Simulation summary

| Crystal | Space group | Case | Functional | Result | lab value |
|---|---|---|---|---|---|
| CdGeAs₂ (cadmium germanium diarsenide) | - | (110)-oriented film, ca. 8 Å thick, in the ordered crystal's own setting, outermost As sites occupied by N | DFT (PBEsol) | calculated band gap 0.5 eV | - |
| BiSb₃SeTe₅ | Cm | - | PET-OMat-S (machine-learned potential) | volume 35 Å³/atom | - |
| ScHfSi | P63/mmc | (10-10) surface, 8.1 Å film | DFT (PBEsol) | density of states within about 0.2 eV of the Fermi level 1.067 states/eV per atom | - |
| hexagonal germanium(IV) oxide | - | N_O, doped with 16.7% nitrogen | DFT (PBE) | calculated widest gap near the Fermi level 1.157 eV; calculated gap between filled and empty levels 1.110 eV | undoped GeO2 (hexagonal, quartz type, P3121): band gap 6.6 eV |
| rock-salt columbium carbide | - | (001) surface plane, slab thickness = 6.7 Å | PW91 | density of states within about 0.2 eV of the Fermi level 0.395 states/eV per atom | - |
| Ge₂SnN₄ | Pm | - | PET-OMAD-S (machine-learned potential) | formation energy 0.0 eV/atom | - |
| YNbO₄ (yttrium orthoniobate) | P2₁ | - | r2SCAN meta-GGA | volume 12 Å³/atom | YNbO4 (C2/c): volume 12.22 Å³/atom (diffraction) |
| Ni₂B (dinickel boride) | I4/mcm | Zn_Ni, 1/16 substitution | r2SCAN meta-GGA | lattice constant a 4.959 Å; lattice constant c 4.223 Å; mean distance from the doped site to its 15 nearest neighbours 2.483 Å; change in volume per atom 1.438 % | - |
| Ga3Te2Se | - | neutral Ga-on-Te antisite (site 1 of 4) in a sheet, 36-atom cell | DFT (PBEsol) | height between the outermost atoms 5.501 Å; mean outward shift of the defect site's first shell of neighbours 0.041 Å; largest shift of a host atom 0.301 Å | - |
| Co₂HfSi₂ | I4/mmm | (100) surface plane, slab thickness = 5.6 Å | DFT (PBE) | density of states within about 0.2 eV of the Fermi level 1.083 states/eV per atom | - |
| ordered GaP₀.₅As₀.₅ | P3m1 | - | DFT (PBE) | calculated smallest direct gap 0.873 eV | GaP0.5As0.5 (alloy, F-43m): smallest direct gap 2.04 eV (polycrystal, 1e+17 carriers per cm³, 300 K, electroreflectance) |
| HfTaSe₄ | P2/m | 2D sheet, layer count 1 | vdW-DF-cx | cleavage energy 0.4 J/m2 | - |